Calculated properties

Au2InSnBiSb (space group P-4m2) by OFR2 -> DOS near E_F (about ±0.4 eV) 0.429 states/eV per atom, mixing enthalpy with respect to P-4m2 Au2InSn2Sb and P-4m2 Au2InBi2Sb -5.090 meV atom⁻¹
BeCd3Se2Te2 (space group Pmm2) by r²SCAN (remark: without LO-TO splitting) -> ω_max(Γ) 436 1/cm
Ti3RuAl2N2 (space group P3m1) by PET-MAD-S 1.6 (machine-learned potential) -> second-order elastic constant C44 120.2 GPa, Poisson's ratio (Voigt–Reuss–Hill average) 0.204, v_L (polycrystal) 7.376 km s⁻¹, transverse elastic wave velocity in the polycrystal 4.495 km s⁻¹, θ_D from the mean sound velocity 628.4 K
Rb3ScBr6 (space group R-3) by LAK (remark: doubtful) -> conduction-band effective mass 3.31 mₑ
TaVCN (space group P-3m1) by HSE -> bulk modulus 323 GPa
GaAl2Sb3 (space group I-4m2) by r²SCAN -> computed direct band gap 1.051 eV
delafossite AgAlO2 (space group R-3m), at 3 GPa by PET-OMAD-S (machine-learned potential) -> volume per atom 10.8 Å3/atom; vs measured: AgAlO2 (P63/mmc) at ambient pressure: volume 11.09 Å³/atom (diffraction)
Co3Si2 (space group R-3m) by MACE-MPA-0 (machine-learned potential) -> frequency of the lowest Γ-point optical mode (negative values denote imaginary frequencies) 70.67 1/cm
Sc2RuPt (space group P4/mmm), ε_biax = +2% in the (100) plane by GGA-PBEsol (remark: doubtful) -> DOS near E_F (about ±0.2 eV) 0.239 states/eV per atom, mean Fermi speed 5.162 10⁵ m/s
LiBeP (space group F-43m) by PET-OMAD-S (machine-learned potential) -> v_L (polycrystal) 9.304 km s⁻¹, transverse elastic wave velocity in the polycrystal 5.780 km s⁻¹, θ_D from the mean sound velocity 814.0 K
TiRuAl2 (space group F-43m) by GGA-PBEsol -> second-order elastic constant C44 119.5 GPa, Poisson's ratio (Voigt–Reuss–Hill average) 0.355
MoPdGe (space group P-62m), lattice fixed to that of TiPdGe by GGA-PBEsol -> DOS near E_F (about ±0.2 eV) 0.880 states/eV per atom
Zr4CuZn (space group P4/mmm) by LDA -> computed band-gap energy 0.00 eV
Al2Se5 (space group I4/m), ε_biax = +1% in the (001) plane by PBEsol+D3(BJ)-ATM -> volume per atom 22.6 Å3/atom
beta-yttrium disilicate (space group C2/m) by r²SCAN (remark: without LO-TO splitting) -> ω_max(Γ) 1082 1/cm
Heusler HfCo2Sn (space group Fm-3m) by GGA-PBEsol -> formation energy from the elements -0.45 eV atom⁻¹